{"formula": "NaHf2N3", "sg": "P-3m1", "xc": "PBE0-1/3", "calculated E_gap [eV]": 4.30}
{"formula": "W3Mo3Al2C4 (tungsten molybdenum aluminum carbide)", "sg": "P-3m1", "xc": "SOGGA", "DOS near E_F (about ±0.4 eV) [states/eV per atom]": 0.660}
{"formula": "Ru4Ni2Al3Ga3", "sg": "I4/mmm", "xc": "PET-OMat-S (machine-learned potential)", "volume per atom [Å^3/atom]": 13.3}
{"formula": "1T-PtS2", "case": "(10-10) in-plane biaxial strain of +1.5%", "xc": "rVV10", "volume per atom [Å^3/atom]": 19.5, "experimental value": "unstrained PtS2 (P-3m1): volume = 18.26 Å³/atom (diffraction)"}
{"formula": "LiNbO3-type ZnTiO3", "sg": "R3c", "case": "(0001) in-plane biaxial strain of +1.5%", "xc": "MACE-MPA-0 (machine-learned potential)", "volume per atom [Å^3/atom]": 10.8}
{"formula": "intermetallic Nb2W3Mo4", "sg": "P-3m1", "xc": "r2SCAN", "cell length a [Å]": 4.492, "length of lattice vector c [Å]": 8.329, "D_calc [g cm⁻³]": 12.79, "average nearest-neighbour interatomic distance [Å]": 2.735, "smallest first-neighbour distance of tungsten [Å]": 2.733, "largest W–ligand distance in the first coordination shell [Å]": 3.185}
{"formula": "Sr2CuO2I", "sg": "R-3m", "xc": "LDA", "remark": "without LO-TO splitting", "highest Γ-point phonon frequency [cm⁻¹]": 674}
{"formula": "BaSr3O4 (barium strontium oxide)", "sg": "Pm-3m", "case": "(001) in-plane biaxial strain of +2%", "xc": "SevenNet-0 (machine-learned potential)", "volume per atom [Å^3/atom]": 19.4}
{"formula": "intermetallic Nb4V2Mo3", "sg": "P-3m1", "xc": "r2SCAN", "electrical resistivity at 300 K [uOhm cm]": 16.8}
{"formula": "W2CoRu5", "sg": "I4/mmm", "xc": "HSE06", "DOS near E_F (about ±0.4 eV) [states/eV per atom]": 0.616, "Hill-averaged shear modulus G_H [GPa]": 183.5, "Young's modulus (Voigt–Reuss–Hill average) [GPa]": 467.5, "single-crystal elastic constant C11 [GPa]": 633.4, "single-crystal elastic constant C12 [GPa]": 121.2, "single-crystal elastic constant C13 [GPa]": 274.4}
{"formula": "Sn3Pt2S8Se2", "sg": "P3m1", "case": "uniaxial strain ε = -1% along [11-20]", "xc": "rVV10", "volume per atom [Å^3/atom]": 22.3}
{"formula": "scheelite-type CaMoO4", "sg": "I41/a", "case": "(110) in-plane biaxial strain of +1%", "xc": "r2SCAN", "frequency of the lowest Γ-point optical mode (negative values denote imaginary frequencies) [cm⁻¹]": 111.4, "one-third of the trace of the high-frequency dielectric tensor": 3.711, "zero-frequency electronic refractive index (directional average)": 1.926, "experimental value": "unstrained CaMoO4 (I41/a): refractive index = 1.97"}
{"formula": "intermetallic TaZn2Al", "sg": "P4/mmm", "xc": "PET-OMAD-S (machine-learned potential)", "frequency of the lowest Γ-point optical mode (negative values denote imaginary frequencies) [cm⁻¹]": 132.2}
{"formula": "intermetallic Mg2YAg", "sg": "F-43m", "xc": "MS0", "volume per atom [Å^3/atom]": 22.2}
{"formula": "SrEuAu2P2 (strontium europium gold phosphide)", "sg": "Imm2", "xc": "PBEsol+U+SOC", "DOS near E_F (about ±0.4 eV) [states/eV per atom]": 0.196, "largest on-site spin moment [Bohr magnetons]": 6.698, "maximum magnitude of the site-projected orbital moment [Bohr magnetons]": 0.031}
{"formula": "intermetallic ZrTi5Zn2In4", "sg": "I4mm", "xc": "r2SCAN", "volume per atom [Å^3/atom]": 18.2}